Computed values

At the PBEsol level, Zr4Si2CN (space group P-3m1) (remark: without LO-TO splitting) shows a highest-frequency Γ mode without LO–TO splitting of 575 cm⁻¹.
According to r2SCAN+D3(BJ), 1T-titanium disulphide (sheared by +2.25% between the [11-20] and [1-100] axes) (remark: without LO-TO splitting) has a highest-frequency Γ mode without LO–TO splitting of 380 cm⁻¹.
According to SevenNet-l3i5 (machine-learned potential), SrCuBr4 (space group I4/mcm) (remark: without LO-TO splitting) has a highest-frequency Γ mode without LO–TO splitting of 198 cm⁻¹.
At the HSE06 level, Ti2Fe3P2 (space group R3m) (remark: without LO-TO splitting) shows a highest-frequency Γ mode without LO–TO splitting of 401 cm⁻¹.
According to LDA, zinc telluride (space group P6422) (+0.75% axial strain in the [0001] direction) (remark: without LO-TO splitting) has a highest-frequency Γ mode without LO–TO splitting of 205 cm⁻¹. As measured, unstrained ZnTe (zinc blende, F-43m) has a highest zone-centre phonon of 177 cm⁻¹ (single crystal, 300 K, off-resonance Raman).
At the HSE06 level, AlB2-type hafnium diboride (+1% axial strain in the [1-100] direction) (remark: without LO-TO splitting) shows a highest-frequency Γ mode without LO–TO splitting of 828 cm⁻¹.
According to r²SCAN, Nb2Co3Cu (space group R-3m) (remark: doubtful: the cells may be in different spin or electronic states, so their differences needn't come from the stated change; without LO-TO splitting) has a highest-frequency Γ mode without LO–TO splitting of 381 cm⁻¹.
At the r²SCAN level, Cd2Sn2S3Se (space group Cm) (on the lattice of Sn2Pb2S3Se) (remark: without LO-TO splitting) shows a highest-frequency Γ mode without LO–TO splitting of 262 cm⁻¹.
At the r²SCAN level, InAl4P5 (space group Imm2) (sheared by +4.5% between the [100] and [001] axes) (remark: without LO-TO splitting) shows a highest-frequency Γ mode without LO–TO splitting of 452 cm⁻¹.
According to r²SCAN, Zn7Se5Te2 (space group R3m) (remark: without LO-TO splitting) has a highest-frequency Γ mode without LO–TO splitting of 240 cm⁻¹.
According to SevenNet-l3i5 (machine-learned potential), Fe3CoMn2 (space group P4/mmm) (external pressure of 5 GPa) (remark: without LO-TO splitting) has a highest-frequency Γ mode without LO–TO splitting of 421 cm⁻¹.
At the PET-MAD-S 1.6 (machine-learned potential) level, Y6Hg2AlIn3 (space group I4mm) (remark: without LO-TO splitting) shows a highest-frequency Γ mode without LO–TO splitting of 225 cm⁻¹.
According to MACE-MPA-0 (machine-learned potential), Si4Ge3Sn (space group P3m1) (remark: without LO-TO splitting) has a highest-frequency Γ mode without LO–TO splitting of 389 cm⁻¹.
According to PET-OMAD-S+D3(BJ) (machine-learned potential), Mo2S2SeTe (space group Cm) (+2% biaxial strain in (100), no Poisson relaxation) (remark: without LO-TO splitting) has a highest-frequency Γ mode without LO–TO splitting of 417 cm⁻¹.
According to SevenNet-l3i5 (machine-learned potential), Cs2NaInF6 (space group Fm-3m) (remark: without LO-TO splitting) has a highest-frequency Γ mode without LO–TO splitting of 449 cm⁻¹.
At the rVV10 level, Hf2SnSSe5 (space group Cm) (+2% axial strain in the [010] direction) (remark: without LO-TO splitting) shows a highest-frequency Γ mode without LO–TO splitting of 277 cm⁻¹.
At the PET-OMAD-S (machine-learned potential) level, Al4C2SSe (space group I-4) (remark: without LO-TO splitting) shows a highest-frequency Γ mode without LO–TO splitting of 755 cm⁻¹.
At the r²SCAN level, HfPd2Au (space group I4/mmm) (remark: without LO-TO splitting) shows a highest-frequency Γ mode without LO–TO splitting of 177 cm⁻¹.
According to PET-OMat-S (machine-learned potential), Ta8Cu (space group I4/mmm) (remark: without LO-TO splitting) has a highest-frequency Γ mode without LO–TO splitting of 160 cm⁻¹.
According to r²SCAN, VW2CN2 (space group C2) (at 10 GPa) (remark: without LO-TO splitting) has a highest-frequency Γ mode without LO–TO splitting of 752 cm⁻¹.
At the HSE12 level, Rb4Li2BiSb (space group Amm2) (-3% axial strain in the [001] direction) (remark: without LO-TO splitting) shows a highest-frequency Γ mode without LO–TO splitting of 442 cm⁻¹.
At the PBEsol level, TiCu2 (space group P6/mmm) (on the lattice of TiAg2) (remark: without LO-TO splitting) shows a highest-frequency Γ mode without LO–TO splitting of 129 cm⁻¹.
According to PBEsol, Ta2Nb (space group P4/nmm) (remark: without LO-TO splitting) has a highest-frequency Γ mode without LO–TO splitting of 205 cm⁻¹.
At the rVV10 level, ZrNbGeS6 (space group P3m1) (remark: without LO-TO splitting) shows a highest-frequency Γ mode without LO–TO splitting of 363 cm⁻¹.